LAK gives CsCl-type ScPd an atomic volume of 18.7 Å³ per atom. Experiment gives it a volume of 17.69 Å³/atom (diffraction). rVV10 predicts that Ru3Sn7 (space group Im-3m) has an atomic volume of 21.9 Å³ per atom. Experiment gives Ru3Sn7 (Im-3m) a volume of 20.46 Å³/atom (293 K, diffraction). r²SCAN predicts that DyFeO3 orthoferrite has an atomic volume of 11.2 Å³ per atom. As measured, it has a volume of 11.31 Å³/atom (293 K, diffraction). r²SCAN predicts that GdRu2 (space group P63/mmc) has an atomic volume of 17.9 Å³ per atom. GGA-PBEsol predicts that KTO (KTaO3) (space group Pm-3m) has an atomic volume of 12.7 Å³ per atom. Experimentally, KTaO3 (Pm-3m) has a volume of 12.69 Å³/atom (298 K, diffraction). LAK predicts that rock-salt sodium bromide (space group Fm-3m) has an atomic volume of 25.8 Å³ per atom. Measurements on it find a volume of 26.64 Å³/atom (diffraction). rev-vdW-DF2 predicts that 1T-ZrS2 (space group P-3m1) has an atomic volume of 22.5 Å³ per atom. B3LYP predicts that tetragonal TlSe (space group I4/mcm) has an atomic volume of 32.8 Å³ per atom. When TlSe (I4/mcm) is measured, the volume is 28.02 Å³/atom (diffraction). PET-OMat (a learned potential that was trained on PBE), at its own relaxed structure and not DFT's predicts that Ru2VSi (space group Fm-3m) has an atomic volume of 13.1 Å³ per atom. HSE gives antifluorite sodium sulphide (space group Fm-3m) an atomic volume of 23.3 Å³ per atom. Experiment gives it a volume of 23.39 Å³/atom (diffraction). B3LYP predicts that Ba2TiO4 (space group P21/c) has an atomic volume of 18.4 Å³ per atom. Experiment gives it a volume of 17.65 Å³/atom (diffraction). r²SCAN predicts that ErCl3 (space group C2/m) has an atomic volume of 31.1 Å³ per atom.